When a (100) slab of orthorhombic MoNb (Cmmm, no. 65) (8.1 Å slab) is calculated with DFT (PBE), the density of states within about 0.2 eV of the Fermi level is 1.127 states/eV per atom.
We ran PBE+D3 on a (001) slab of monoclinic Hg3O2Cl2 (P21/c, no. 14) (9.6 Å slab) (remark: doubtful: the cells may differ in a second way, such as a distortion that only some of them made, so their differences needn't come from the stated change) and found that its ionization energy is 6.98 eV.
When Al4Sb2AsP (P-42m) is calculated with PBEsol+D3(BJ), the hole mass (harmonic mean over directions) is 0.192 m_e.
When a (001) slab of cubic HfOS (hafnium oxysulfide) (P213, no. 198) (5.7 Å slab) is calculated with DFT (PBEsol), the electron affinity is 3.23 eV.
We ran DFT (PBE) on a (111) slab of fcc cobalt (12.0 Å slab) and found that its density of states within about 0.2 eV of the Fermi level is 0.909 states/eV per atom, its spin polarisation near the Fermi level is -66.57 % and its largest spin moment on one atom is 1.760 μB.
When a (001) slab of rocksalt silver chloride (11.2 Å slab) is calculated with DFT (PBEsol), the electron affinity is 4.42 eV. As measured, AgCl (Fm-3m) has an electron affinity of 3 eV.
When a sheet of orthorhombic ordered SnS0.5Se0.5 (Amm2, no. 38) (2 ML) is calculated with GLLB-SC (remark: doubtful), the calculated smallest direct gap is 1.560 eV.
When beryllium at the boron position in tetragonal ScBS3 (I-4m2, no. 119) (1 out of 5) is calculated with DFT (PBEsol), the substitution energy is -1.64 eV.
We ran r²SCAN+SOC on the (101) surface of PdPb2 (I4/mcm) (4.5 Å film) and found that its calculated band gap is 0.00 eV. Measurements on bulk PdPb2 (C16, I4/mcm) find a band gap of 0 eV (a metal, no gap).
When monoclinic Ga2AlLi3S3Se3 (Cm, no. 8) is calculated with DFT-LDA, the calculated band gap is 0.72 eV.
When a neutral hydrogen interstitial defect in orthorhombic Mo2TaTiSi8 (C222, no. 21) (calculated in a cell of 24 atoms) is calculated with WC, the density of states within about 0.4 eV of the Fermi level is 0.363 states/eV per atom.
We ran DFT (PBEsol) on PtNiSi2 (Pmn21) and found that its energy of formation is -0.65 eV/atom.
We ran DFT (PBEsol) on trigonal WHfCN (P3m1, no. 156) and found that its elastic constant C13 is 123.7 GPa, its elastic constant C33 is 800.7 GPa, its elastic constant C44 is 167.1 GPa, its Poisson's ratio (Hill average) is 0.240, its longitudinal speed of sound in a polycrystal is 6.286 km/s and its transverse speed of sound in a polycrystal is 3.678 km/s.
We ran PET-OMAD-S+D3(BJ) (machine-learned potential) on Se2S (C2) (remark: doubtful: it relaxed to a cell whose proportions differ from the given one's by over 8%) and found that its energy of mixing from Se and S in the P3221 structure is 23.80 meV/atom.
When trigonal TiTlCsF6 (P3m1, no. 156) is calculated with SevenNet-0 (machine-learned potential), the energy of formation is -3.01 eV/atom.
We ran DFT (r2SCAN) on tetragonal SrLiNaGeS4 (I-4, no. 82) (remark: doubtful: the cell and its end members may not have kept one structure) and found that its energy of mixing from Li2SrGeS4 and Na2SrGeS4 in the I-42m structure is -4.952 meV/atom.
When a (100) slab of tetragonal Ga3As2Sb (I-4m2, no. 119) (6.3 Å slab) is calculated with DFT (PBE), the surface energy is 0.54 J/m2.
When monoclinic MoLiN2 (Cm, no. 8) (at a (10-10) biaxial strain of +2%, indices referred to the ordered structure's axes) is calculated with DFT (PBE), the lattice constant a is 4.989 Å, the lattice constant b is 2.960 Å and the lattice constant c is 5.707 Å.
We ran DFT (PBEsol) on tetragonal ZnSnMg2O4 (P4/mmm, no. 123) and found that its density is 5.311 g/cm³, its mean distance to the nearest neighbour is 2.262 Å, its lattice constant a is 4.523 Å, its lattice constant c is 4.534 Å, its mean distance from Mg to its 6 nearest neighbours is 2.263 Å and its mean distance from Sn to its 6 nearest neighbours is 2.263 Å.
When neutral interstitial zirconium in orthorhombic ordered Hf0.25Zr0.75O2 (Pmm2, no. 25) (calculated in a cell of 24 atoms) is calculated with HSE06@PBE, the calculated widest gap near the Fermi level is 3.366 eV and the calculated gap between filled and empty levels is 1.317 eV.
We ran DFT (PBE) on a (100) slab of orthorhombic ordered W0.5Mo0.5 (Cmmm, no. 65) (6.3 Å slab) and found that its mean distance to the nearest neighbour is 2.610 Å, its distance between the film's outermost nuclei is 4.438 Å and its shortest distance between two atoms is 2.607 Å.
We ran DFT (PBE) on a (11-20) slab of rhombohedral ZrSiC2 (R3m, no. 160) (8.3 Å slab) and found that its ionization energy is 3.66 eV.
When a sheet of PtS2 (P-3m1) (1 layer) is calculated with PBE+D3(BJ), the lowest optical phonon at the zone centre (negative if imaginary) is 290.7 cm⁻¹.
We ran PET-OMat-S (machine-learned potential) on a (110) slab of germanium-IV (slab thickness 4.9 Å, H-passivated) and found that its surface energy relative to the bulk and H2 molecules is 0.270 J/m².
We ran DFT (PBE) on tetragonal ZrS (zirconium monosulfide) (P4/nmm, no. 129) and found that its density of states within about 0.2 eV of the Fermi level is 0.645 states/eV per atom.
We ran DFT (PBEsol) on a (11-20) film of ordered In0.5Ga0.5N (thickness: approx. 8 Å, indexing: ordered cell) and found that its lattice constant a is 5.500 Å, its lattice constant b is 5.809 Å, its mean distance to the nearest neighbour is 1.958 Å and its height between the outermost atoms is 7.062 Å.
When rhombohedral ordered Hf0.5Ti0.5H2 (R-3m, no. 166) is calculated with DFT (PBE), the lattice constant a is 3.298 Å and the lattice constant c is 15.37 Å.
When bromine at the sulfur position (next to 2 Pd and 1 Pt) in monoclinic PdPtTe2S2 (Pm, no. 6) (1 out of 8) is calculated with DFT-LDA (remark: doubtful: it includes the strain energy of another functional's geometry), the substitution energy is 0.22 eV.
When oxygen at the nitrogen position (next to 1 In and 3 Y) in trigonal InAl2Y3N6 (P31m, no. 157) (x_O = 16.7%) is calculated with DFT (PBEsol) (remark: doubtful: the moment doesn't fit the electron count, so bands are partly filled on this k-mesh), the calculated widest gap near the Fermi level is 0.584 eV and the calculated gap between filled and empty levels is 0.000 eV.
We ran PET-OMat-S (machine-learned potential) on orthorhombic Ni8TiZrAs4 (Cmmm, no. 65) and found that its bulk modulus is 170 GPa.
When hexagonal IrMo (P-6m2, no. 187) is calculated with DFT-LDA, the energy of formation is -0.22 eV/atom.
When a sheet of monoclinic ordered HfS0.5Se1.5 (Pm, no. 6) (1 layer thick) is calculated with PBE0@PBE, the calculated smallest direct gap is 2.241 eV. Measurements on bulk HfS0.5Se1.5 (alloy, P-3m1) find a band gap of 1.35 eV (300 K, optical absorption edge).